La2Cu3AuAs4 [No. 115], neutral lanthanum-site vacancy (V_La), 40-atom supercell, referenced to the pure elements; HSE06 hybrid DFT (remark: doubtful: it includes the strain energy of another functional's geometry); E_f: 3.65 eV
MoRuAl [No. 107], (110)-oriented surface, 6.2 Å thick film; r2SCAN+SOC; density of states within about 0.2 eV of the Fermi energy: 0.610 states/eV per atom
Mg6InAl [No. 123], tin atom occupying a magnesium lattice site (Sn_Mg) (next to 4 In and 8 Mg), 1 of 24 replaced; r2SCAN meta-GGA; density of states within about 0.4 eV of the Fermi energy: 0.396 states/eV per atom
CaCo2SiP [No. 107], neutral antisite cobalt on the silicon sublattice (Co_Si), supercell of 25 atoms; r2SCAN meta-GGA; mean radial shift ⟨Δr⟩ of the defect's first neighbours (negative if inward): -0.034 Å; maximum atomic displacement in the host lattice: 0.096 Å
MgZn4Se4Te [Imm2], (010) surface, 8.2 Å film; r2SCAN meta-GGA; surface energy σ: 0.40 J/m2
VCoSi [No. 216]; HSE06 hybrid DFT; calculated energy band gap: 1.55 eV
ZnIr2Sn2 [No. 164], (10-10)-oriented surface, 11.3 Å thick film; r2SCAN+rVV10; surface energy σ: 1.88 J/m2
Sc4C2SSe [No. 187], (11-20)-oriented surface, 8.6 Å thick film; HISS+SOC (remark: doubtful: this k-mesh is coarse for a metal); valence band maximum below the vacuum level: 4.77 eV
BaIr [P63/mmc], (11-20) surface, 10.5 Å film; HSE06 hybrid DFT (remark: doubtful: it includes the strain energy of another functional's geometry); surface energy σ: 0.71 J/m2
Cd2Hg2SeS3 [No. 8]; r2SCAN meta-GGA; calculated energy band gap: 0.21 eV
Zr2TiS4Se2 [No. 8], 2D sheet, 2-layer; HSE06+D3(BJ); calculated energy band gap: 1.15 eV
tetraberyllium boride [No. 129], (100)-oriented surface, 6.7 Å thick film; r2SCAN meta-GGA; workfunction: 4.70 eV
β-tungsten, substitutional lutetium impurity (Lu_W) (12-fold site), 1 of 32 replaced; TPSS; density of states within about 0.4 eV of the Fermi energy: 0.537 states/eV per atom
Y6As2PTe3 [No. 2], selenium atom occupying a tellurium lattice site (Se_Te) (site 2 of 2), 1 of 9 replaced; HISS; density of states within about 0.4 eV of the Fermi energy: 0.284 states/eV per atom
wolframite-type gallium tantalate [No. 13], bromine atom occupying an oxygen lattice site (Br_O) (next to 2 Ga and 1 Ta), 1 of 16 replaced; HSE06 hybrid DFT (remark: doubtful: a missing or small moment may come from starting with too little spin, or none); calculated maximum bandgap in the neighbourhood of the Fermi energy: 3.856 eV; calculated energy gap between occupied and unoccupied states: 0.000 eV; vs measured: undoped GaTaO4 (P2/c): band gap 4.61 eV (powder, diffuse reflectance)
Ni3Fe [No. 166], (11-20)-oriented surface, 7.4 Å thick film; HSE12s; calculated energy band gap: 0.00 eV